Hg2Ge2As3P (space group C2), electrons by r²SCAN with spin–orbit coupling (remark: The undoped crystal's own electrons and holes change the coefficient by 10 μV/K or more up to 10¹⁸ per cm³ at 300 K, up to 10¹⁹ at 600 K and up to 10¹⁹ at 900 K, and the second set's often at heavier doping and lower temperature too. Those values hang on the gap, and on giving electrons and holes the same relaxation time. r2SCAN usually makes a gap too narrow. HSE06 gives these bands a gap of 0.04 eV) => thermopower at 900 K for a doping level of 1e+18 cm⁻³ -49 μV/K, thermopower at 900 K for a doping level of 1e+19 cm⁻³ -94 μV/K, thermopower at 900 K for a doping level of 1e+20 cm⁻³ -143 μV/K
hexagonal germanium monoselenide, at T = 300 K by r²SCAN+rVV10 => lattice contribution to the thermal conductivity 5.3 W/(m·K), isotope-pure lattice thermal conductivity (LTC) 5.5 W/(m·K), lattice thermal conductivity at a grain size of 100 nm 3.8 W/(m·K), lattice contribution to the thermal diffusivity 3.2 mm²/s, isochoric heat capacity per unit volume 1.67 MJ/(m³ K), anharmonic phonon line width in % of frequency (heat-capacity-weighted average) 1.5; vs observed: GeSe (P63mc): thermal conductivity = 2.3 W/(m K) (single crystal, doped, in the basal plane, 295 K, less the electrons' part, optothermal Raman)
ordered In0.5Al0.5S (space group C2/m) by r²SCAN+rVV10 => average self-force constant of In 61 N/m, average self-force constant of Al 222 N/m, average self-force constant of S 149 N/m
CuSbTeO6 (space group P-31c) by r2SCAN (remark: has imaginary modes; may be too low, without LO-TO splitting) => ω_max 625 1/cm